Calculated properties

Calculations on LaYTa2O8 (space group C2) (-2.4% biaxial strain in the (100) plane) with GGA-PBEsol yield a strain energy per atom of 13.78 meV/atom and a mean in-plane normal stress in the tension-positive convention of -7.160 GPa. Calculations on C1 N1 Zr2 (space group P4/mmm, no. 123) (under uniaxial strain of +3% in the [001] direction) with GGA-PBE yield a lowest ω_opt(Γ) (< 0 if imaginary) of 202.2 cm-1. Calculations on CaCu5-type LaCu₅ with r²SCAN yield a DOS near E_F (about ±0.2 eV) of 0.652 states/eV per atom. Calculations on PbCd2S3 (space group Cmmm) with GGA-PBEsol yield a volume per atom of 24.2 Å³ per atom. With PBE+D3(BJ), we obtain for Zr2SSe2Te (space group P3m1) (+2% uniaxial strain along [1-100]) a volume per atom of 24.9 Å³ per atom. Calculations on Sb1 Se4 V1 (space group P6̄m2, no. 187) with PBE+D2 yield a magnetic moment per atom of 0.15 Bohr magnetons per atom. Calculations on Al5 Co3 (space group Im3̄m, no. 229) with GGA-PBEsol yield a DOS near E_F (about ±0.2 eV) of 0.542 states/eV per atom, a spin polarization P close to the Fermi level of 7.29 % and a highest spin magnetic moment among all atomic sites of 0.218 Bohr magnetons. Calculations on As1 Ga3 O12 P2 (space group C2, no. 5) (+0.8% (100) biaxial strain) with HSE06@PBE yield a calculated E_g^dir of 6.027 eV. With PBE+D3(BJ), we obtain for ordered W₀.₅Mo₀.₅SeTe (space group P3m1, no. 156) (under 1.5 GPa pressure) an electron effective mass m* of 0.43 mₑ. With GGA-PBE, we obtain for Be3 O3 Se1 Zn1 (space group Pm, no. 6) (under uniaxial strain of -0.75% in the [100] direction) a calculated band gap E_g of 0.63 eV. With GGA-PBEsol, we obtain for FeB-type TiSi (space group Pnma, no. 62) (under uniaxial strain of -1% in the [001] direction) a volume per atom of 14.4 Å³ per atom. Calculations on Bi1 F10 P1 (space group P1̄, no. 2) (+2% (010) biaxial strain) with PBE+D3(BJ) yield an electron effective mass m* of 1.87 mₑ. With PBE+D3(BJ), we obtain for ordered W₀.₇₅Mo₀.₂₅S₀.₅Se₁.₅ (space group P3m1, no. 156) (-1.6% (0001) biaxial strain) (remark: doubtful) a m_h* (harmonic average over directions) of 0.728 mₑ. Calculations on C2 Si1 W1 (space group P3m1, no. 156) (+1.5% (0001) biaxial strain) with GGA-PBEsol yield a relative change in the (0001) interplanar spacing of -0.756 %. With DFT-LDA, we obtain for α-MnSO₄ (-0.75% (100) biaxial strain) an electron effective mass m* of 1.81 mₑ. Calculations on hexagonal HfB₂ (+2.4% equibiaxial strain in (0001), other strain components zero) with GGA-PBEsol yield a DOS near E_F (about ±0.2 eV) of 0.111 states/eV per atom, a strain energy per atom of 22.69 meV/atom and a mean in-plane normal stress in the tension-positive convention of 14.90 GPa. With MACE-MPA-0 (machine-learned potential), we obtain for ordered Cd₀.₅Zn₀.₅WO₄ (space group P2, no. 3) a volume per atom of 12.5 Å³ per atom. With PBE+D3(BJ), we obtain for Mo1 Re1 S1 Te3 (space group P3m1, no. 156) (under 2 GPa pressure) a DOS near E_F (about ±0.2 eV) of 0.489 states/eV per atom. With PET-OMat-S (machine-learned potential), we obtain for Co11 Hf1 Y1 (space group Imm2, no. 44) a K_0 of 151 GPa. Calculations on hexagonal Na₃Sb (space group P6₃/mmc, no. 194) (-0.8% (0001) biaxial strain) with PET-OMAD-S (machine-learned potential) (remark: without LO-TO splitting) yield a highest-frequency Γ mode without LO–TO splitting of 198 cm-1. Calculations on TaNbO5 (space group Pm) (+1% biaxial strain in the (001) plane) with GGA-PBEsol yield a first-shell Ta bond distance (max.) of 2.150 Å and a relative change in the (001) interplanar spacing of -0.640 %. With GGA-PBE, we obtain for Ba4 Ga1 O8 Ta1 (space group C2/m, no. 12) ([100] axis strained by +3.6%, remaining dimensions unchanged) a uniaxial stress (+ tensile, − compressive) of 4.504 GPa. With LDA+U, we obtain for rutile TiO2 (space group P42/mnm) a volume per atom of 10.3 Å³ per atom. Measurements on TiO2 (P42/mnm) find a volume of 10.41 Å³/atom (diffraction). Calculations on Nb1 Pt1 S4 (space group P2/m, no. 10) (under 6 GPa pressure) with GGA-PBEsol yield a cell length a of 5.125 Å, a b-axis length of 3.429 Å, a lattice parameter c of 5.778 Å, a ρ of 6.809 g/cm³, a nearest-neighbor distance averaged over all atoms of 2.402 Å and an average of the 6 shortest interatomic distances from the Nb site of 2.444 Å.